Computed values

[DFT (PBE)] indium scandium aluminum oxide (InScAl2O6) (R3, rhombohedral) (remark: doubtful): hole effective mass (harmonic mean over directions) = 4.345 m_0
[DFT (PBE)] indium gallium aluminum phosphide (In4GaAlP6) (Cm, monoclinic): hole effective mass (harmonic mean over directions) = 0.165 m_0
[DFT (PBEsol)] magnesium cadmium tin oxide (MgCdSn2O6) (R3, rhombohedral): hole effective mass (harmonic mean over directions) = 1.936 m_0, energy of mixing ΔE_mix (reference states: MgSnO3 and CdSnO3, both in space group R32) = -2.713 meV atom⁻¹
[r2SCAN meta-GGA] indium gallium telluride (InGaTe5) (I-4, tetragonal): hole effective mass (harmonic mean over directions) = 0.334 m_0
[DFT (PBEsol)] Mg3Cd2BeZn2S8 (Cmm2) (remark: doubtful): hole effective mass (harmonic mean over directions) = 0.578 m_0
[r2SCAN+rVV10] alpha-ZrNI (Pmmn): hole effective mass (harmonic mean over directions) = 0.403 m_0
[DFT-LDA] CdI2-type GeI2 (P-3m1), sheet, 1 layer (remark: doubtful): hole effective mass (harmonic mean over directions) = 0.808 m_0
[RPBE] ordered AlAs0.25P0.75 (P-43m, cubic): hole effective mass (harmonic mean over directions) = 0.317 m_0, energy of mixing ΔE_mix (reference states: AlAs and AlP, both in space group F-43m) = 6.294 meV atom⁻¹
[r2SCAN+rVV10] 3R-tungsten disulphide (R3m, rhombohedral): hole effective mass (harmonic mean over directions) = 0.591 m_0; vs experiment: WS2 (single layer, P63/mmc): hole mass 0.4 m_e (monolayer, film, 110 K, ARPES)
[r2SCAN meta-GGA] Bi2Sb4Se3Te6 (C2/m), sheet, 1 layer: hole effective mass (harmonic mean over directions) = 0.473 m_0
[DFT-LDA] YSc2InN4 (I4/mmm) (remark: doubtful): hole effective mass (harmonic mean over directions) = 0.510 m_0
[DFT-LDA] BaSrTi2O6 (BST50) (Fm-3m, cubic) (remark: doubtful): hole effective mass (harmonic mean over directions) = 1.098 m_0
[DFT (PBE)] Sc3InN4 (R-3m): hole effective mass (harmonic mean over directions) = 0.399 m_0
[PBE+D3(BJ)] Ag2SbPS6 (Cm, monoclinic): hole effective mass (harmonic mean over directions) = 0.833 m_0
[DFT (PBEsol)] YLu3O6 (Cm): hole effective mass (harmonic mean over directions) = 0.880 m_0, highest Γ-point phonon frequency of the simulation cell = 609.6 cm^-1, energy of mixing ΔE_mix (reference states: Y2O3 and Lu2O3, both in space group P-3m1) = 1.252 meV atom⁻¹
[DFT (PBEsol)] Mg2Si2As3P (C2): hole effective mass (harmonic mean over directions) = 0.249 m_0, Hill-averaged shear modulus GH = 28.13 GPa, polycrystalline Young's modulus (Hill) = 73.78 GPa, highest Γ-point phonon frequency of the simulation cell = 452.5 cm^-1, energy of mixing ΔE_mix (reference states: MgSiP2 and MgSiAs2, both in space group I-42d) = 1.942 meV atom⁻¹, Hill-averaged Poisson ratio = 0.312
[DFT (PBEsol)] NbCoPb (F-43m) (remark: doubtful): hole effective mass (harmonic mean over directions) = 1.265 m_0
[DFT (PBEsol)] AlScGaInO6 (Cm, monoclinic) (remark: doubtful): hole effective mass (harmonic mean over directions) = 2.741 m_0
[DFT (PBEsol)] cesium sodium potassium chloride (CsNaK2Cl4) (Amm2, orthorhombic) (remark: doubtful): hole effective mass (harmonic mean over directions) = 2.878 m_0
[DFT (PBEsol)] Al3GaAs2SbP (Pm, monoclinic): hole effective mass (harmonic mean over directions) = 0.174 m_0, Hill-averaged shear modulus GH = 38.32 GPa, polycrystalline Young's modulus (Hill) = 97.06 GPa, highest Γ-point phonon frequency of the simulation cell = 388.0 cm^-1, energy of mixing ΔE_mix (reference states: GaAl3As2Sb2 and GaAl3As2P2, both in space group Pm) = 11.76 meV atom⁻¹, Hill-averaged Poisson ratio = 0.266
[GLLB-SC] 2H-molybdenum ditelluride (P63/mmc, hexagonal) (remark: doubtful): hole effective mass (harmonic mean over directions) = 0.714 m_0
[DFT (PBEsol)] SnGeSSe (Pmc21, orthorhombic): hole effective mass (harmonic mean over directions) = 0.306 m_0, Hill-averaged shear modulus GH = 24.95 GPa, polycrystalline Young's modulus (Hill) = 61.78 GPa, Hill-averaged Poisson ratio = 0.238, longitudinal acoustic velocity (polycrystalline average) = 3.618 km s⁻¹
[DFT (PBEsol)] HfCd2SiO6 (Cm, monoclinic) (remark: doubtful): hole effective mass (harmonic mean over directions) = 2.124 m_0
[DFT (PBE)] MoSTe, 2D sheet (remark: doubtful): hole effective mass (harmonic mean over directions) = 5.334 m_0